Simulation summary

Formula & Symmetry & System & Functional & Average volume per atom [Å³/atom] & expt. \\
\hline
Zr5Al3 & I4/mcm & - & r²SCAN & 20.6 & - \\
Sc1 Zn5 & P6/mmm & - & GGA-PBEsol & 15.4 & - \\
K1 Se2 Ti1 & C2/c & - & r²SCAN & 30.9 & - \\
As2 Se3 & C2/m & at 3 GPa & HSE06+D3 & 21.8 & As2 Se3 (C2/m) at ambient pressure: volume = 23.13 Å³/atom (diffraction) \\
FePd9Zn2 & P4/mmm & - & GGA-PBEsol & 14.2 & - \\
NaCl-type HgTe & - & - & GGA-PBEsol & 27.1 & HgTe (F-43m): volume = 33.85 Å³/atom (diffraction) \\
Fe3CoNi8 & Cmmm & +0.5% biaxial strain in the (001) plane & HSE & 11.3 & - \\
Pb1 Sc2 Zn5 & Amm2 & - & r²SCAN & 18.1 & - \\